1. Rb2SiH6 (space group Fm-3m): PET-OMAD-S (machine-learned potential) volume 14 Å³/atom
2. orthorhombic ScNb2Mo (space group #71): r2SCAN+SOC volume 18 Å³/atom
3. Al4Sb3As (space group R-3m), at 1.5 GPa: r2SCAN+SOC volume 22 Å³/atom
4. tetragonal Mg2Y3Sc (space group #123): HSE06 volume 28 Å³/atom
5. hexagonal TiCoGe (space group #189): r²SCAN volume 14 Å³/atom
6. orthorhombic Ti3Co (space group #71): PET-OMat-S (machine-learned potential) volume 15 Å³/atom
7. cubic Nb3Te (space group #223): vdW-DF3-opt1 volume 18 Å³/atom
8. AlGaSbBi (space group I212121): r2SCAN+SOC volume 31 Å³/atom
9. A15 V3Ge, -0.5% [001] uniaxial strain: r²SCAN volume 13 Å³/atom [experimental value: unstrained V3Ge (Pm-3n): volume = 13.69 Å³/atom (diffraction)]
10. B2 MnPd (space group Pm-3m), +1% biaxial strain in the (110) plane: GGA-PBEsol (remark: not the ground state) volume 15 Å³/atom [experimental value: unstrained MnPd (Pm-3m): volume = 15.63 Å³/atom (diffraction)]
11. tetragonal Au2HgGeTe4 (space group #121): PET-MAD-S 1.6 (machine-learned potential) volume 32 Å³/atom
12. YTeF (space group P4/nmm): r²SCAN volume 25 Å³/atom
13. orthorhombic Sr2IrPtC2 (space group #47): GGA-PBEsol volume 19 Å³/atom
14. MgZnO2 (space group P63mc): PET-MAD-S 1.6 (machine-learned potential) volume 12 Å³/atom
15. monoclinic Zr4PdPtSi4 (space group #12): r²SCAN volume 17 Å³/atom
16. zinc-blende BeS (space group #216): PET-OMat-S (machine-learned potential) volume 15 Å³/atom